Computed values

## AlB$_{5}$N$_{4}$Sb$_{2}$ (Cm)
LDA results
atomic volume: 13 Å3/atom

## ordered Ga$_{0.4}$Al$_{0.6}$P (I$\bar{4}$m2), under 6 GPa
PET-MAD-S 1.6 (machine-learned potential) results
atomic volume: 19 Å3/atom

## Cu$_{2}$TaZr (Pmma)
PBE results
atomic volume: 16 Å3/atom

## GaAlNAs (R3m)
r2SCAN results
atomic volume: 17 Å3/atom

## nickel, +1.6% (111) biaxial strain
EAM (force field) results
atomic volume: 11 Å3/atom
experiment: unstrained Ni (Fm-3m): volume = 10.94 Å³/atom (diffraction)

## NiSn$_{2}$Zn (P$\bar{3}$m1)
SevenNet-l3i5 (machine-learned potential) results
atomic volume: 20 Å3/atom

## Ge$_{2}$NiPd (P2$_{1}$/m), +3% (010) biaxial strain
CHGNet 0.3.0 (machine-learned potential) results
atomic volume: 15 Å3/atom

## spinel MgNi$_{2}$O$_{4}$
MACE-MPA-0 (machine-learned potential) results
atomic volume: 10 Å3/atom

## Fe2TiO5 (Cmcm)
rigid-ion Morse (force field) results
atomic volume: 11 Å3/atom
experiment: volume = 11.32 Å³/atom (diffraction)

## CdO$_{6}$Sn$_{5}$ (Pm)
r2SCAN+D3(BJ) results
atomic volume: 17 Å3/atom

## BiPPbSn (R3m)
MACE-MPA-0 (machine-learned potential) results
atomic volume: 34 Å3/atom

## AlC$_{2}$SnTi$_{4}$ (P$\bar{6}$m2)
PBEsol results
atomic volume: 14 Å3/atom

## wurtzite gallium antimonide, -0.5% uniaxial deformation along [11$\bar{2}$0]
PBEsol results
atomic volume: 28 Å3/atom

## cubic germanium telluride (Fm$\bar{3}$m)
LDA results
atomic volume: 25 Å3/atom
experiment: volume = 27.16 Å³/atom (diffraction)

## CrWB4 (P-6m2)
PBE results
atomic volume: 9 Å3/atom

## ReTe$_{4}$W (P$\bar{6}$m2), under 6 GPa
rev-vdW-DF2 results
atomic volume: 23 Å3/atom

## CHf$_{3}$N$_{4}$Zr$_{2}$ (R3m)
PET-OMat-S (machine-learned potential) results
atomic volume: 12 Å3/atom

## ordered Sc$_{0.25}$In$_{0.5}$Ga$_{0.25}$N (Cmmm), +2.25% uniaxial deformation along [001]
PBE results
atomic volume: 12 Å3/atom

## Ge$_{2}$NiPd$_{2}$Ru (P$\bar{4}$m2), -0.5% (001) biaxial strain
PBEsol results
atomic volume: 14 Å3/atom

## Ag$_{3}$Pd$_{3}$Sn$_{2}$ (Pmm2), -1.6% (100) biaxial strain
PET-MAD-S 1.6 (machine-learned potential) results
atomic volume: 17 Å3/atom

## potassium cobalt fluoride (P4/mmm), -3% uniaxial deformation along [100]
SevenNet-l3i5 (machine-learned potential) results
atomic volume: 13 Å3/atom
experiment: unstrained KCoF3 (Pm-3m): volume = 13.49 Å³/atom (diffraction)

## Ag$_{3}$Cu$_{3}$Sn$_{2}$ (P4mm)
r2SCAN results
atomic volume: 17 Å3/atom

## As$_{2}$Ga$_{2}$InSb (P3m1), +1.2% uniaxial deformation along [1$\bar{1}$00]
PBEsol results
atomic volume: 27 Å3/atom

## Al$_{2}$CoNi (P4/mmm)
PBEsol results
atomic volume: 12 Å3/atom

## wurtzite gallium arsenide, +2.4% uniaxial deformation along [11$\bar{2}$0]
PET-OMAD-S (machine-learned potential) results
atomic volume: 23 Å3/atom
experiment: unstrained GaAs (F-43m): volume = 22.59 Å³/atom (diffraction)

## ordered K$_{0.5}$Li$_{0.5}$TaO$_{3}$ (R32)
PBEsol results
atomic volume: 12 Å3/atom

## gallium (Cmce)
PBE results
remark: doubtful: the k-mesh, or the interpolation on it, may be too coarse
atomic volume: 20 Å3/atom
experiment: volume = 19.59 Å³/atom (diffraction)

## CeZn$_{5}$ (P6/mmm), +1.2% (11$\bar{2}$0) biaxial strain
PBEsol results
atomic volume: 17 Å3/atom
experiment: unstrained CeZn5 (P6/mmm): volume = 18.21 Å³/atom (diffraction)

## N$_{2}$NbV (Pmm2)
LAK results
atomic volume: 10 Å3/atom

## Mg$_{4}$O$_{7}$Zn$_{3}$ (R$\bar{3}$m), +0.75% uniaxial deformation along [0001]
MACE-MPA-0 (machine-learned potential) results
atomic volume: 10 Å3/atom

## Fe$_{2}$MnNi$_{2}$Pd$_{3}$ (Amm2)
vdW-DF2 results
remark: not the ground state
atomic volume: 15 Å3/atom

## O$_{12}$Pb$_{2}$SnSr$_{2}$Ti$_{2}$Zr (I4mm), -2% (110) biaxial strain
CHGNet 0.3.0 (machine-learned potential) results
atomic volume: 13 Å3/atom